Cs2AgYCl6 in Fm-3m, +1% biaxial strain in the (001) plane
functional: PBEsol
static dielectric constant κ: 11.9

Cd3MgS2Se2 in Cmm2, #35
functional: r²SCAN
static dielectric constant κ: 8.7

ordered Sr0.5Ca0.5F2 in R-3m, #166
functional: PBEsol
static dielectric constant κ: 8.2

K3BaSe2I in P4/mmm, #123, using the K3BaSe2Br cell parameters
functional: PBEsol
remark: doubtful: differences from other cells or methods may come from unequal k-meshes, smearings or other settings
static dielectric constant κ: 9.1

LiC in Immm, #71, -2.4% equibiaxial strain in (001)
functional: PBEsol
static dielectric constant κ: 5.9

Sc2InAlN4 in R-3m, #166, [0001] axis strained uniaxially by -1%
functional: PBEsol
static dielectric constant κ: 35.5

cubic cesium silver antimony chloride
functional: PBEsol
static dielectric constant κ: 13.0

α-MgCl2 in R-3m, at 4 GPa
functional: PBE+D3(BJ)
static dielectric constant κ: 5.4

2H-copper aluminum oxide
functional: PBEsol
static dielectric constant κ: 9.5
expt.: CuAlO2 (R-3m): static permittivity 5.5 (single crystal, along c, polarized infrared reflectance)

lanthanum aluminate (LaAlO3) in P3m1, #156
functional: PBEsol
static dielectric constant κ: 24.2
expt.: LaAlO3 (perovskite, R-3c): static permittivity 24 (300 K, length-dependent impedance measurement)

wurtzite ZnS in P63mc, -1.5% biaxial strain in the (0001) plane, other dimensions held
functional: PBE
static dielectric constant κ: 8.8
expt.: unstrained ZnS (F-43m): static permittivity 8.9 (300 K, oscillator fit to infrared reflectivity)

Pb2HfTiO6 in P4mm, #99
functional: PBE
static dielectric constant κ: 105.9

CdZnGa4O8 in F-43m, #216
functional: PBEsol
static dielectric constant κ: 11.6

LiBGeO4 in I-4, #82, [110], [001] shear strain component = +3%
functional: PBE
static dielectric constant κ: 6.7
expt.: unstrained LiBGeO4 (I-4): static permittivity 6.28 (polycrystal, 97% dense, Hakki-Coleman microwave resonator)

zirconia (ZrO2) in P42/nmc, #137, [100] axis strained uniaxially by +2%
functional: PBEsol
static dielectric constant κ: 107.9
expt.: unstrained ZrO2 (tetragonal, P42/nmc): static permittivity 26 (ceramic, 298 K, at 100 kHz)

yttrium orthoaluminate (YAlO3) in Imma, #74, [001] axis strained uniaxially by +0.75%
functional: PBEsol
static dielectric constant κ: 23.3
expt.: unstrained YAlO3 (Pnma): static permittivity 15.7 (at microwave frequency)

lutetium oxyiodide (LuOI) in P4/nmm, #129, -1% equibiaxial strain in (001)
functional: PBE+D3(BJ)
static dielectric constant κ: 13.5

ordered Al0.5In0.5N in P3m1, #156
functional: PBE
remark: doubtful
static dielectric constant κ: 11.3

ordered AlP0.5As0.5 in R3m, #160, +3% equibiaxial strain in (0001)
functional: PBEsol
static dielectric constant κ: 11.5

calcite LuBO3 in R-3c, on the lattice of InBO3
functional: PBE
static dielectric constant κ: 13.9

ordered MoSe1.5Te0.5 in P3m1, #156, -0.5% equibiaxial strain in (0001)
functional: PBE+D3(BJ)
remark: doubtful
static dielectric constant κ: 16.4

MgGa2GeN4 in I-4, #82, +3% (110) biaxial strain, out-of-plane dimension fixed
functional: PBEsol
static dielectric constant κ: 11.0

cubic diamond (carbon), [001] axis strained uniaxially by +4.5%
functional: PBE
static dielectric constant κ: 5.9
expt.: C (diamond, Fd-3m): static permittivity 5.5 (undoped)

Li2GaAlO4 in C2/m
functional: PBEsol
static dielectric constant κ: 13.4